Formula; Symmetry; System; Theory; Result; lab value
Zr3Hf3O10Se2 (201); Pc, monoclinic; -; r²SCAN+rVV10; surface energy σ 1.51 J m-2; -
PtMo12S24; P3m1; (11-20) surface; r²SCAN+rVV10; surface energy σ 2.05 J m-2; -
HfGeTe4; Cmc21, orthorhombic; -; r²SCAN+rVV10; "calculated density 7.11 g/cm³; decomposition energy ΔE_d (compound minus competing phases) -14 meV/atom; E_coh per atom 3.99 eV atom⁻¹"; density = 7.35 g/cm³ (orthorhombic, 113 K, X-ray density)
MgTi4(PO4)6; R-3; (01-12) surface; DFT-r2SCAN; surface energy σ 0.75 J m-2; -
NbHfBC; Cmcm, orthorhombic; -; DFT-r2SCAN; bulk elastic modulus 252 GPa; -
Co7CaSi3; I4/mmm, tetragonal; -; DFT-r2SCAN; "shear modulus 89 GPa; Young's modulus of elasticity 223 GPa"; -
Sr12Mg2ZrAs8Te4; P2; -; HSEsol; "calculated E_g^dir 1.53 eV; calculated density 4.55 g/cm³; decomposition energy ΔE_d (compound minus competing phases) 60 meV/atom"; -
Ti4GaN2; Cmcm; (130) surface; DFT-r2SCAN; surface energy σ 1.82 J m-2; -
RbCuO2; Cmcm; -; r²SCAN+rVV10; average volume per atom 18.9 Å^3/atom; volume = 19.50 Å³/atom (diffraction)
GaIn5Pt3Cs; P-3m1, trigonal; -; r²SCAN+rVV10; "calculated density 8.55 g/cm³; decomposition energy ΔE_d (compound minus competing phases) 53 meV/atom; E_coh per atom 4.03 eV atom⁻¹; Fermi-level density of states 0.43 per eV per atom"; -
perovskite GaYO3; -; -; DFT-r2SCAN; "calculated density 6.25 g/cm³; decomposition energy ΔE_d (compound minus competing phases) 31 meV/atom; E_coh per atom 6.10 eV atom⁻¹"; -
MoTaC; P4/nmm, tetragonal; -; revTPSS; average volume per atom 12.7 Å^3/atom; -
PrNaTe2; R-3m, rhombohedral; -; r²SCAN+rVV10; average volume per atom 33.3 Å^3/atom; PrNaTe2 (Fd-3m): volume = 33.19 Å³/atom (diffraction)
phenakite-type GaLiGeO4; -; -; DFT-r2SCAN; bulk elastic modulus 91 GPa; -
Ru16Si16H; I4/mmm, tetragonal; NM calculation; DFT-r2SCAN; "calculated density 8.58 g/cm³; E_coh per atom 5.95 eV atom⁻¹; Fermi-level density of states 0.126 per eV per atom"; -
TaHfN2; Pbcm, orthorhombic; -; DFT-r2SCAN; formation enthalpy -1.54 eV atom⁻¹; -
Ni6GeP2 (20-21); P-62m, hexagonal; NM calculation; DFT-r2SCAN; electron work function 4.87 eV; -
Ga3Cu12Rh (114); P4/mmm, tetragonal; slab: large; RPBE; "H adsorption energy (RPBE) -0.41 eV; ΔE_ads(CH3) at the RPBE level 1.05 eV; H adsorption energy minus CH3 adsorption energy (RPBE) -1.46 eV"; -
Sr9Ho2Bi2Se9; C2/m; -; DFT-r2SCAN; calculated density 5.48 g/cm³; -
YMgAlGeO6; C2/c; -; DFT-r2SCAN; net magnetization 0.00 μB per atom; -
SnLaAsO; P-3m1, trigonal; -; DFT-HSE06; calculated E_g^dir 0.74 eV; -
Mg5Ca3F16 (31-1); P21/c, monoclinic; -; r²SCAN+rVV10; surface energy σ 0.64 J m-2; -
Tc3Mo3RbCsSb3Se3; P21/m, monoclinic; -; r²SCAN+rVV10; average volume per atom 26.2 Å^3/atom; -
CdSrB2O5; C2/c, monoclinic; -; PBE0; formation enthalpy -2.44 eV atom⁻¹; -
PbBAsO5 (10-10); P31, trigonal; -; DFT-r2SCAN; surface energy σ 0.42 J m-2; -
γ-InSe; R3m; -; r²SCAN+rVV10; formation enthalpy -0.65 eV atom⁻¹; formation enthalpy = -118 kJ/mol (rhombohedral, 298 K)
K3Ir9In3Sn8; R32; -; DFT-r2SCAN; "shear modulus 22 GPa; Young's modulus of elasticity 56 GPa"; -
Ba2MgH6; P-3m1; -; DD-r²SCANH with spin-orbit coupling; calculated energy band gap 4.78 eV; -
AlPrO3; I4/mcm, tetragonal; -; DFT-r2SCAN; formation enthalpy -3.55 eV atom⁻¹; -
WTeSe; P31c, trigonal; -; DFT-HSE06; calculated energy band gap 1.59 eV; -
AuMnTe4; P2/m, monoclinic; -; DFT-PBEsol; formation enthalpy -0.11 eV atom⁻¹; -
WMgN2; R3m, rhombohedral; -; DFT-HSE06; net magnetization 0.00 μB per atom; -